DFT results

Mn2RhCu4 in Cmmm; r²SCAN; volume: 12.6 A^3/atom
Si2BP in I-42d; r²SCAN; volume: 15.2 A^3/atom
Y2O2(CN2) in Fmmm; r²SCAN; volume: 13.4 A^3/atom
Au2RuO6 in P-4n2; r²SCAN+U; volume: 12.8 A^3/atom
Sr5GeP2 in P63/mmc; r²SCAN; volume: 34.2 A^3/atom
TaCO4 in I41/a; r²SCAN+rVV10; volume: 13.7 A^3/atom
NaLaTc2O6 in Pmc21; HSE; volume: 11.9 A^3/atom
ReCoCu2AuGe in C2/m; r²SCAN; volume: 13.7 A^3/atom
nickel cobalt oxide NiCoO2 in R-3m; r²SCAN; volume: 9.2 A^3/atom
Sc4ZrN2 in R-3m; r²SCAN; volume: 17.4 A^3/atom
tantalum silicide Ta4Si in Ccce; r²SCAN; volume: 17.2 A^3/atom
YMnO2(BO3) in C2/m; r²SCAN+U; volume: 10.8 A^3/atom
Nb4Si in P21/m; r²SCAN; volume: 17.2 A^3/atom
WMn2Fe2Ge in Amm2; r²SCAN+rVV10; volume: 12.9 A^3/atom
SrSb2B2O7 in R32; r²SCAN; volume: 13.1 A^3/atom
Ge2Sb2Se7 in Pmmn; r²SCAN+rVV10; volume: 27.8 A^3/atom
SrHgPb in P63mc; r²SCAN; volume: 30.5 A^3/atom
Sr4CuO5 in Cmcm; r²SCAN; volume: 16.1 A^3/atom
Rb10MnGa3Al6O20(OH)4 in P1; r²SCAN+rVV10; volume: 14.9 A^3/atom
copper magnesium molybdenum nitride CuMgMo2N3 in Pm; r²SCAN; volume: 10.2 A^3/atom
Ti2CO2 in Pnnm; r²SCAN+rVV10; volume: 10.7 A^3/atom
K3Na2SiP3 in Cmce; LAK; volume: 25.3 A^3/atom
CoGaSb2 in Cmce; r²SCAN+rVV10; volume: 19.6 A^3/atom
KGe2N3 in Cmc21; r²SCAN; volume: 13.1 A^3/atom
zinc hafnium molybdenum oxide ZnHfMoO6 in P21/c; r²SCAN; volume: 11.4 A^3/atom
SiB2CS2 in R-3m; r²SCAN+rVV10; volume: 12.7 A^3/atom
indium tantalum fluoride InTaF3 in Cmm2; r²SCAN; volume: 18.8 A^3/atom
Li2PO3F in Pnma; HSE; volume: 11.0 A^3/atom
titanium oxide Ti5O8 in P1; r²SCAN+U; volume: 11.2 A^3/atom
lithium calcium phosphide LiCaP in Pm; LAK; volume: 19.4 A^3/atom
sodium bismuth oxide NaBiO2 in C2/c; r²SCAN; volume: 15.5 A^3/atom [lab value: volume 15.60 Å³/atom (diffraction)]
mercury niobium oxide HgNb2O6 in Pbcn; r²SCAN; volume: 12.8 A^3/atom